r²SCAN+rVV10 predicts that CsHf$_4$Nb$_4$Sb$_4$Si$_8$Te$_4$ (space group #65) has a ΔE$_f$ of -0.69 eV per atom.
r²SCAN+rVV10 predicts that BaCa$_2$Te$_3$ (space group #164) has a ΔE$_f$ of -1.96 eV per atom.
r²SCAN predicts that Ba15V32Sb2O83(SeO3)15 (space group P1) has a ΔE$_f$ of -2.30 eV per atom.
r²SCAN predicts that NiAs-type magnesium telluride (space group #194) has a ΔE$_f$ of -1.00 eV per atom. Measurements on MgTe (P63mc) find a formation enthalpy of -208 kJ/mol (powder, tabulated experimental enthalpy).
r²SCAN gives Ti2Ge2N (space group P63/mmc) a ΔE$_f$ of -0.94 eV per atom.
r²SCAN predicts that Zr6B4AsN3 (space group P-6m2) has a ΔE$_f$ of -1.36 eV per atom.
HSE06+D3 predicts that InO$_3$Sc (space group #148) has a ΔE$_f$ of -2.73 eV per atom.
r²SCAN predicts that Ba2Cd3O5 (space group Immm) has a ΔE$_f$ of -1.84 eV per atom.
r²SCAN predicts that GaNiSi (space group #127) has a ΔE$_f$ of -0.22 eV per atom.
r²SCAN predicts that OTi$_4$ (space group #47) has a ΔE$_f$ of -1.21 eV per atom.
vdW-DF3-opt2 predicts that GeS$_3$Tl$_4$ (space group #11) has a ΔE$_f$ of -0.30 eV per atom.
optB86b-vdW gives As$_3$Ba$_2$La$_2$ (space group #166) a ΔE$_f$ of -1.28 eV per atom.
r²SCAN gives CaTh(AsO4)(PO4) (space group I-4m2) a ΔE$_f$ of -2.88 eV per atom.
r²SCAN+rVV10 gives CaMg2Mn2(CN2)5 (space group P-1) a ΔE$_f$ of -0.66 eV per atom.
r²SCAN gives Hf$_4$O$_{10}$Te (space group #2) a ΔE$_f$ of -3.20 eV per atom.
HSE06 predicts that AgAuInGaO4 (space group Pmma) has a ΔE$_f$ of -1.13 eV per atom.